We ran DFT (LDA) on body-centered cubic W and found that its volume is 15.5 Å³ per atom. Experimentally, it has a volume of 15.85 Å³/atom (diffraction).

We ran MACE-MPA-0 (machine-learned potential) on Td-WTe2 (remark: doubtful: it includes the strain energy of another functional's geometry) and found that its formation energy is -0.14 eV per atom. Measurements on it find a formation enthalpy of -38 kJ/mol (single crystal, 298.15 K, fluorine combustion calorimetry).

We ran HSE06@PBE on In2Ga3P5 in Cm and found that its calculated smallest direct gap is 1.727 eV. Measurements on Ga0.6In0.4P (alloy, F-43m) find an optical gap of 1.85 eV (continuous film 3-3.5 nm thick on GaP(111), made by In ion implantation and annealing, optical absorption edge extrapolation).

We ran DFT-PBE on a neutral missing oxygen atom (v_{O}) (site 2 of 4) in Ru3WO8 in #10 (24-atom supercell, referenced to the pure elements) and found that its formation energy is 3.48 eV.

When MoHfC in #156 is calculated with MACE-MPA-0 (machine-learned potential), the bulk modulus is 213 GPa.

When the (10-11) surface plane of Al2Li3 in #166 (11.1 Å thick layer) is calculated with optB88-vdW, the work function is 3.48 eV.

We ran GFN1-xTB (tight binding) on Ga2PAs in #31 and found that its shear modulus (Hill average) is 32.82 GPa, its Young's modulus (Hill average) is 83.74 GPa, its Poisson's ratio (Hill average) is 0.276, its Vickers hardness (empirical estimate) is 4.955 GPa, its longitudinal speed of sound in a polycrystal is 4.914 km/s and its transverse speed of sound in a polycrystal is 2.734 km/s.

When the (11-20) surface plane of MoGeC2 in #156 (8.0 Å thick layer) is calculated with DFT-PBE, the work function is 4.55 eV.

We ran DFT (LDA) on Y2O3 in #167 and found that its formation energy is -3.95 eV per atom. Experimentally, Y2O3 (cubic, Ia-3) has a formation enthalpy of -455.4 kcal/mol (298 K).

We ran SevenNet-l3i5 (machine-learned potential) on L12 Pt3Ag and found that its bulk modulus is 196 GPa.

When CdZnTe2 in #115 is calculated with DFT-PBE, the volume is 32.5 Å³ per atom.

When the (100) surface plane of RuTiO4 in #65 (6.5 Å thick layer) is calculated with DFT-PBE, the surface energy is 0.74 J/m².

When the (110) surface plane of B2 AlNi (10.1 Å thick layer) is calculated with DFT-PBE (remark: doubtful: it includes the strain energy of another functional's geometry), the surface energy is 1.56 J/m².

When a neutral tantalum interstitial (Ta_{i}) in NbTaN in #8 (27-atom supercell) is calculated with MS2, the density of states within about 0.4 eV of the Fermi level is 0.450 states/eV per atom.

We ran DFT-r2SCAN on substitutional magnesium on the zinc site (Mg_{Zn}) in β′-ZnCu (1 in every 16 substituted) and found that its substitution energy is 0.08 eV.

We ran PBEsol+D3 on the (100) surface plane of Ga3PAs2 in #119 (5.9 Å thick layer) (remark: doubtful: the gap is so narrow that the bands may be crossed or inverted) and found that its calculated band gap is 0.13 eV.

When a neutral gallium interstitial (Ga_{i}) in AlGa3As4 in #160 (32-atom supercell, referenced to the pure elements) is calculated with PET-OMat-S (machine-learned potential), the formation energy is 2.30 eV.

When the (100) surface of NaAlGe in P4/nmm (10.4 Å film) is calculated with DFT-r2SCAN, the mean distance to the nearest neighbour is 2.736 Å, the distance between the film's outermost nuclei is 8.482 Å and the shortest distance between two atoms is 2.468 Å.

When SnGeSSe in #6 is calculated with DFT (LDA) (remark: doubtful), the mean electron effective mass is 0.41 electron masses.

When Cd4Zn3HgSe8 in Cm is calculated with DFT-HSE06 (remark: doubtful: it includes the strain energy of another functional's geometry), the energy of mixing from CdHgSe2 and CdZnSe2 in the Pmn21 structure is 3.035 meV/atom.

We ran r²SCAN+D3(BJ) on a sheet of Sb4SSe2Te3 in #8 (3L) and found that its cleavage energy is 0.31 J/m².

We ran DFT (LDA) on VTaZrHfTe8 in #10 and found that its net magnetic moment is 0.00 μB per atom.

When AlBNP in #187 is calculated with PBE+D3(BJ), the volume is 14.1 Å³ per atom.

We ran DFT (LDA) on a neutral Te vacancy (site 5 of 7) in Ge2Sb4SeTe7 in P1 (28-atom cell) and found that its calculated widest gap near the Fermi level is 0.264 eV.